Simulation summary

| Compound | Symmetry | System | Theory | Remark | Result | experimental value |
|---|---|---|---|---|---|---|
| m-hafnia | - | - | PBEsol | - | V/N 11.3 Å³/atom | volume = 11.53 Å³/atom (diffraction) |
| inverse Heusler Mn2RuSi(110) | - | 4.1 Å film | PBE | - | E_vac − EF 4.30 eV | - |
| HfZr2Sn3N8 | C2/m | - | PW91 | doubtful: it includes the strain energy of another functional's geometry | mixing enthalpy with respect to R-3m Hf3Sn3N8 and R-3m Zr3Sn3N8 0.359 meV atom⁻¹ | - |
| BiSbTe3 | P2/m | - | PBE+D4 | - | V/N 33.0 Å³/atom | - |
| monoclinic In2GaSe2S | Cm | - | PET-OMat-S+D3(BJ) (machine-learned potential) | - | heat of formation -0.53 eV per atom | - |
| trigonal MgHg2STe2(11-20) | P3m1 | 6.7 Å film | r2SCAN | - | surface energy 0.23 J/m² | - |
| tetragonal HfTaC2 | P4/mmm | N at the C position (N_C) (next to 2 Hf and 4 Ta), 25% N | r2SCAN | - | cell length a 3.205 Å; unit-cell edge length c 4.503 Å; average distance from the dopant site to its 6 nearest neighbors 2.271 Å; relative change in volume per atom -1.281 % | - |
| CdHgTe2 | - | slab model of the (11-20) surface, about 7 Å thick ({110} on the underlying cubic axes) | AM05 | - | calculated band gap 1.30 eV | - |